Calculated properties

ScZn4KO6 (space group R-3m, no. 166) by HSE06 → computed minimum direct energy gap 3.38 eV
PtMnO4 (space group P2_12_12, no. 18) by r2SCAN+U → computed minimum direct energy gap 0.59 eV
HfGe4S6 (space group P-1, no. 2) by HSE06 → computed minimum direct energy gap 2.05 eV
AlAu2CoO4 (space group P2/m, no. 10) by HSE06 → computed minimum direct energy gap 2.06 eV, computed E_g (with SOC) 1.23 eV
Sn2La2O7 (space group Fd-3m, no. 227) by HSE06 → computed minimum direct energy gap 4.40 eV, computed E_g (with SOC) 4.39 eV [lab value: optical gap = 3.93 eV (cubic, hydrothermal powder, 13 nm crystallites, from absorption edge, UV-vis diffuse reflectance), band gap = 4.5 eV (pyrochlore)]
SrSbO3 (space group R-3) by HSEsol → computed minimum direct energy gap 3.03 eV, crystallographic density D_x 6.12 g/cm3, signed distance to the hull of all other phases (positive above) 141 meV atom⁻¹
Mo6ZrS8 (space group P-1, no. 2) by HSE06 → computed minimum direct energy gap 0.97 eV, computed E_g (with SOC) 0.87 eV
LiGeBO3 (space group P6_3, no. 173) by HSE06 → computed minimum direct energy gap 5.05 eV, computed E_g (with SOC) 5.02 eV, crystallographic density D_x 2.64 g/cm3, signed distance to the hull of all other phases (positive above) 57 meV atom⁻¹
normal spinel Al2MgO4 by HSE06 → computed minimum direct energy gap 7.22 eV, crystallographic density D_x 3.59 g/cm3, signed distance to the hull of all other phases (positive above) -47 meV atom⁻¹ [lab value: density = 3.6 g/cm³]
MoIn6O12 (space group R3, no. 146) by HSE06 → computed minimum direct energy gap 3.34 eV
Au3GdO6 (space group P6_3/mmc, no. 194) by HSE06 → computed minimum direct energy gap 2.90 eV, computed E_g (with SOC) 2.88 eV
KTiO(NO3)3 (space group P21) by HSE06 → computed minimum direct energy gap 4.22 eV
TiIn2Se5 (space group P-1, no. 2) by HSE06 → computed minimum direct energy gap 1.01 eV
BeZn3Se4 (space group P-43m, no. 215) by r2SCAN → computed minimum direct energy gap 2.48 eV
KCsSb (space group R-3m, no. 166) by HSE06 → computed minimum direct energy gap 0.85 eV, computed E_g (with SOC) 0.67 eV
ordered Rb0.5K0.5Si3As3 (space group Pmc2_1, no. 26) by HSE06 → computed minimum direct energy gap 2.02 eV
MgTe (space group F-43m) by HSE06 → computed minimum direct energy gap 3.33 eV, computed E_g (with SOC) 3.04 eV [lab value: band gap = 3.6 eV, band gap = 3.5 eV (quoted in the Experimental column of Table 1)]
LaAl3O6 (space group C2/m) by HSE06 → computed minimum direct energy gap 5.99 eV
WO3 (space group Pbcn, no. 60) by HSE06 → computed minimum direct energy gap 2.70 eV, crystallographic density D_x 6.94 g/cm3 [lab value: density = 7.16 g/cm³ (rhombic); WO3 (P21/c): smallest direct gap = 3.5 eV (direct optical gap, photoelectrochemical)]
AlInO3 (space group Pna2_1, no. 33) by HSE06 → computed minimum direct energy gap 4.00 eV
BeZn2Se3 (space group Imm2, no. 44) by HSE06 → computed minimum direct energy gap 3.16 eV
ordered Sr4Sb2Se0.5S0.5 (space group I-4, no. 82) by HSE06 → computed minimum direct energy gap 1.70 eV
VNbO5 (space group P2_1/c, no. 14) by r2SCAN+U+rVV10 → computed minimum direct energy gap 2.57 eV
ordered Hf0.5Ti0.5O2 (space group P2_12_12_1, no. 19) by HSE06 → computed minimum direct energy gap 4.19 eV, computed E_g (with SOC) 4.19 eV [lab value: Hf0.5Ti0.5O2 (orthorhombic, Pbcn): optical gap = 3.42 eV (film, as deposited, indirect allowed transition, XPS Hf:Ti 0.48:0.52, optical absorption)]
CsRbCdSnTe4 (space group I222) by HSE06 → computed minimum direct energy gap 1.97 eV, computed E_g (with SOC) 1.28 eV
ScBiGe2Te6 (space group R3, no. 146) by HSE06 → computed minimum direct energy gap 1.88 eV
MgBeSi2As4 (space group I-4) by HSE06 → computed minimum direct energy gap 1.79 eV
Lu2Si2O7 (space group P-31m) by r2SCAN0 → computed minimum direct energy gap 7.37 eV, crystallographic density D_x 5.36 g/cm3, signed distance to the hull of all other phases (positive above) 186 meV atom⁻¹ [lab value: Lu2Si2O7 (C2/m): optical gap = 7.15 eV (10 K, exciton peak in synchrotron VUV luminescence excitation); Lu2Si2O7 (type C (monoclinic), C2/m): density = 6.02 g/cm³ (powder, 293 K, pycnometer)]
kesterite SnZnAg2Te4 by HSE06 → computed minimum direct energy gap 0.88 eV
PbSr2O4 (space group Pbam, no. 55) by HSE06 → computed minimum direct energy gap 2.83 eV [lab value: band gap = 1.75 eV (orthorhombic Pbam, powder, 300 K, UV-Vis diffuse reflectance)]
AgNiCoO4 (space group P21/m) by HSEsol → computed minimum direct energy gap 1.65 eV, crystallographic density D_x 6.10 g/cm3, signed distance to the hull of all other phases (positive above) 86 meV atom⁻¹
V5S8 (space group C2/m) by HSE06 → computed minimum direct energy gap 0.81 eV